DFT results

cubic perovskite RbCaF3 | revPBE+D3 | lattice constant a 4.518 angstrom; vs experimental value: a = 4.452 Å (cubic perovskite, X-ray powder diffraction)
Cs3Cu2I5 (space group Pnma, No. 62) | optB86b-vdW | lattice constant a 10.096 angstrom | unit cell dimension b 11.565 angstrom | lattice parameter c 14.144 angstrom; vs experimental value: a = 10.174, b = 11.653, c = 14.362 Å (diffraction, on the paper's own axes)
berthierite (FeSb2S4) (space group Pnma, No. 62) | DFT-LDA | lattice constant a 10.915 angstrom | unit cell dimension b 3.564 angstrom | lattice parameter c 13.275 angstrom; vs experimental value: a = 11.401, b = 3.758, c = 14.148 Å (diffraction, on the paper's own axes)
monoclinic CuF2 (space group P21/c) | rVV10 | lattice constant a 3.370 angstrom | unit cell dimension b 4.600 angstrom | lattice parameter c 5.379 angstrom | β 120.48 deg; vs experimental value: a = 3.294, b = 4.568, c = 5.358 Å (4.2 K, neutron powder diffraction, on the paper's own axes)
rock-salt LaN (space group Fm-3m) | DFT-LDA | lattice constant a 5.216 angstrom; vs experimental value: a = 5.286 Å (rock salt)
Ca3ZrSi2O9 (space group P2_1/c, No. 14) | RPBE | lattice constant a 7.511 angstrom | unit cell dimension b 10.423 angstrom | lattice parameter c 10.628 angstrom | β 91.31 deg
Sc3CrO6 (space group R-3) | AM05 | lattice constant a 8.735 angstrom | lattice parameter c 10.162 angstrom; vs experimental value: a = 8.82, c = 10.22 Å
LiN3 (space group C2/m, No. 12) | r2SCAN+D3 | lattice constant a 5.488 angstrom | unit cell dimension b 3.268 angstrom | lattice parameter c 4.827 angstrom | β 104.59 deg; vs experimental value: a = 5.627, b = 3.319, c = 4.979 Å (on the paper's own axes)
zinc-blende BP (space group F-43m) | DFT (PBEsol) | lattice constant a 4.521 angstrom; vs experimental value: a = 4.538 Å (zinc blende, single crystal, 100 K, single-crystal XRD)
NbMn2 (space group P6_3/mmc, No. 194) | DFT (PBEsol) | lattice constant a 4.753 angstrom | lattice parameter c 7.799 angstrom; vs experimental value: a = 4.88, c = 7.98 Å (C14)
akimotoite (MgSiO3) (space group R-3) | r2SCANh | lattice constant a 4.717 angstrom | lattice parameter c 13.525 angstrom; vs experimental value: a = 4.728, c = 13.559 Å (ilmenite type)
L12 NbRh3 | PBE0 | lattice constant a 3.847 angstrom; vs experimental value: a = 3.857 Å (diffraction)
double perovskite La2MgTiO6 | BEEF-vdW | lattice constant a 5.603 angstrom | unit cell dimension b 5.668 angstrom | lattice parameter c 9.719 angstrom | β 125.11 deg; vs experimental value: a = 5.564 Å (powder XRD, on the paper's own axes)
C15 HfZn2 | r2SCAN+D4 | lattice constant a 7.268 angstrom; vs experimental value: a = 7.32 Å (experimental value quoted from Drašner and Blažina)
Sn2Ta2O7 (space group Fd-3m, No. 227) | r2SCAN+D4 | lattice constant a 10.614 angstrom; vs experimental value: a = 10.57 Å (sukulaite)
RbAuCl4 (space group C2/c, No. 15) | r2SCAN+D4 | lattice constant a 12.385 angstrom | unit cell dimension b 5.829 angstrom | lattice parameter c 9.930 angstrom | β 101.52 deg; vs experimental value: b = 5.902 Å (crystal structure determination, on the paper's own axes)
TiCoSn (space group F-43m, No. 216) | vdW-DF3-opt2 | lattice constant a 5.903 angstrom; vs experimental value: a = 6.009 Å (diffraction)
ilmenite NaBiO3 (space group R-3, No. 148) | optB86b-vdW | lattice constant a 5.636 angstrom | lattice parameter c 15.918 angstrom; vs experimental value: a = 5.567, c = 15.989 Å (diffraction)
CsCdInTe3 (space group C2/c, No. 15) | optB88-vdW | lattice constant a 12.682 angstrom | unit cell dimension b 12.684 angstrom | lattice parameter c 24.682 angstrom | β 97.40 deg
Bi2Mo2O9 (space group P2_1/c, No. 14) | vdW-DF-cx | lattice constant a 11.825 angstrom | unit cell dimension b 10.797 angstrom | lattice parameter c 16.756 angstrom | β 134.64 deg
HfAu3 (space group Pmmn, No. 59) | BLYP | lattice constant a 4.953 angstrom | unit cell dimension b 6.302 angstrom | lattice parameter c 5.015 angstrom
hexagonal Na3Sb (space group P63/mmc) | revPBE+D3 | lattice constant a 5.228 angstrom | lattice parameter c 9.243 angstrom; vs experimental value: a = 5.36, c = 9.5 Å (α, hexagonal)
zircon-type GdVO4 | optB88-vdW | lattice constant a 7.234 angstrom | lattice parameter c 6.371 angstrom; vs experimental value: a = 7.18, c = 6.33 Å (powder XRD)
cubic Rb2TeI6 | revTPSS | lattice constant a 11.786 angstrom